First-principles data

r2SCAN+rVV10 predicts that VMoS<sub>4</sub> (P-6m2, hexagonal) (remark: the magnetic order is undecided) has a maximum magnetic moment on an individual atom of 0.90 Bohr magnetons, a net magnetization of 0.10 T, a Fermi-level spin polarization magnitude of 56 % and an energy of the lowest non-ferromagnetic order relative to the ferromagnetic state of 0.0 meV per magnetic atom.
r²SCAN predicts that Zr<sub>2</sub>Pt (I4/mcm, tetragonal) has a volumetric mass density of 10.29 g/cm3, a decomposition energy (negative if stable) of -3 meV/atom, a cohesion energy of 6.51 eV atom⁻¹ and an electronic DOS g(E<sub>F</sub>) of 0.99 per eV per atom.
r2SCAN+U predicts that Ca<sub>4</sub>Mn<sub>3</sub>SnO<sub>12</sub> (P2<sub>1</sub>/m, monoclinic) (remark: the magnetic order is undecided) has a maximum magnetic moment on an individual atom of 2.64 Bohr magnetons, a net magnetization of 0.32 T and an energy of the lowest non-ferromagnetic order relative to the ferromagnetic state of -4.2 meV per magnetic atom.
r2SCAN+U gives iron titanium trioxide (P-1, triclinic) a volumetric mass density of 4.74 g/cm3 and a decomposition energy (negative if stable) of -15 meV/atom. In experiments on FeTiO3 (ilmenite, R-3), the density is 4.7 g/cm³.
HSE06 gives TlAg<sub>2</sub>PO<sub>4</sub> (I-42m, tetragonal) a calculated E<sub>gap</sub> of 3.24 eV.
r²SCAN gives iron(III) oxyhydroxide (Pca2<sub>1</sub>, orthorhombic) a volume of 7.9 Å³/atom. Measurements on FeO(OH) (Cmc21) find a volume of 9.31 Å³/atom (diffraction).
PBEsol+DMFT at 600 K with a fixed double counting, paramagnetic gives ScCo2Sn (Fm-3m) a charge gap of the paramagnetic DMFT solution of 0.0 eV, a m*/m<sub>DFT</sub> from DMFT of 2.1, a Sommerfeld constant per formula unit calculated within DMFT of 39.2 mJ/(mol K²), a largest instantaneous local magnetic moment along one axis from DMFT of 1.44 Bohr magnetons and a largest long-lived local moment along one axis in paramagnetic DMFT of 0.5 Bohr magnetons.
HSE06 predicts that sodium tetrahydridogallate (Ama2, orthorhombic) has a calculated direct gap E<sub>g</sub>^dir of 6.43 eV.
rVV10 gives CuScP<sub>2</sub>Se<sub>6</sub> (R3, rhombohedral) a calculated E<sub>gap</sub> of 1.34 eV.
PBE force theorem, mean field predicts that MnCoGe (P4/nmm, tetragonal) (transition: Néel) has a T_N (MFA, magnetic force theorem) of 727 K.
r2SCAN+U predicts that copper(II) metavanadate (I4<sub>1</sub>22, tetragonal) has a volume of 33.4 Å³/atom.
r²SCAN gives EuPdH3 (Pm-3m) a volumetric mass density of 7.98 g/cm3, a cohesion energy of 3.25 eV atom⁻¹ and an electronic DOS g(E<sub>F</sub>) of 0.26 per eV per atom.
HSE06 predicts that Na3As-type tripotassium arsenide has a net spin moment of 0.00 μB per atom.
rev-vdW-DF2 gives AsClF₄ (Pmmn) an E<sub>latt</sub> of 33.5 kJ mol⁻¹.
HSE06 predicts that In2Te2Se (Imm2) has a calculated E<sub>gap</sub> of 1.54 eV.
PBE predicts that La<sub>2</sub>Lu<sub>2</sub>Hf<sub>3</sub>O<sub>12</sub> (P-1, triclinic) has a net spin moment of 0.00 μB per atom.